First-principles data

| crystal | symmetry | system | theory | remark | result | expt. |
|---|---|---|---|---|---|---|
| cubic Ti6CSb2 (1 1 1) surface | No. 225 | slab thickness = 19.1 Å | DFT (r2SCAN) | - | surface energy 1.41 J/m² | - |
| hexagonal Ti5Rh3 | No. 193 | neutral vacant Ti site (Va(Ti)) (8-fold site), Ti-rich case, periodic cell with 32 atoms | DFT (PBEsol) | - | defect formation energy 1.28 eV | - |
| monoclinic Pd2Au2Ag3 (1 1 0) surface | No. 12 | slab thickness = 11.0 Å | hybrid DFT (HSE06) | - | density of states within about 0.2 eV of the Fermi level 0.236 states/eV per atom | - |
| tetragonal Mg3SnSe4 | No. 121 | - | hybrid DFT (HSE06) | - | calculated widest gap near the Fermi level 1.710 eV; calculated gap between filled and empty levels 1.710 eV | - |
| trigonal ordered Ga0.75Al0.25P0.25As0.75 | No. 156 | neutral vacant Ga site (Va(Ga)) (next to 3 As and 1 P), 32-atom host supercell | SCAN | - | largest spin moment on one atom 0.226 μB | - |
| tetragonal PbCd3Se4 | No. 121 | - | DFT (PBEsol) | - | mean electronic relative permittivity 7.577; long-wavelength refractive index (mean over directions) 2.753 | - |
| rhombohedral Ba2Pt6AlP | No. 166 | - | SOGGA | - | density of states within about 0.2 eV of the Fermi level 0.442 states/eV per atom | - |
| monoclinic SrSe2 | No. 15 | - | HSEsol | - | calculated band gap 1.42 eV | - |
| Zr2Ta3C5 | C2/m | N substituting for C (site 3 of 3), 1 in 15 | hybrid DFT (HSE06) | - | density of states within about 0.4 eV of the Fermi level 0.193 states/eV per atom | - |
| Zn7Al | P-6m2 | In substituting for Zn (site 3 of 3), 1 in 21 | DFT (PBEsol) | - | density of states within about 0.4 eV of the Fermi level 0.266 states/eV per atom | - |
| monoclinic LiMgCl2Br (0 1 0) surface | No. 11 | slab thickness = 9.4 Å | r2SCAN+D3(BJ) | - | ionization potential 7.26 eV | - |
| monoclinic disilver dichromate | No. 12 | Pb-on-Ag substitution (Pb(Ag)), 1 out of 6 | DFT (r2SCAN) | - | net spin moment of the cell 1 μB; largest spin moment on one atom 0.268 μB | - |
| Hf3Pd2NiGaAl2 | - | (010) film, about 12 Å thick ({10-10} on the underlying hexagonal axes), with Au for the outermost Pd | HSE12 | - | work function 4.31 eV | - |
| cubic Ca3SnSe4 | No. 221 | - | PET-MAD-S 1.6 (machine-learned potential) | - | volume 26.5 Å³ per atom | - |
| Sn3S2Se4 | - | two-dimensional (2D) nanosheet | hybrid DFT (HSE06) | - | electron affinity 5.02 eV | - |
| triclinic Ba2Ru3O10 | No. 2 | - | DFT (PBEsol) | - | density of states within about 0.4 eV of the Fermi level 0.580 states/eV per atom | - |
| La2Pt4Al3Si | P-4m2 | Au substituting for Pt (site 1 of 3), 1 in 16 | hybrid DFT (HSE06) | doubtful | substitution energy 1.20 eV | - |
| BaSrZrMnO6 | F-43m | - | LDA+U | not the ground state; doubtful | hole mass (harmonic mean over directions) 1.165 m_e | - |
| Cu2GeS3 | Imm2 | - | DFT (r2SCAN) | - | density of states within about 0.4 eV of the Fermi level 0.111 states/eV per atom | - |
| HfRhCoGa | F-43m | (110) surface, 6.5 Å film | DFT (r2SCAN) | doubtful: it includes the strain energy of another functional's geometry | surface energy 2.03 J/m² | - |
| orthorhombic Cd3SSeTe (1 0 0) surface | No. 44 | slab thickness = 8.7 Å | DFT (r2SCAN) | - | ionization potential 5.67 eV | - |
| orthorhombic Rh3Sn | No. 69 | - | PBEsol+DMFT | - | calculated band gap 0.00 eV | - |
| LaCuNiGe2 | I-4m2 | (100) surface, 8.3 Å film | SG4 | doubtful | density of states within about 0.2 eV of the Fermi level 0.718 states/eV per atom | - |
| cubic vanadium metal (0 0 1) surface | No. 223 | slab thickness = 4.1 Å | hybrid DFT (HSE06) | - | work function 4.18 eV | V (Im-3m): work function = 4.3 eV |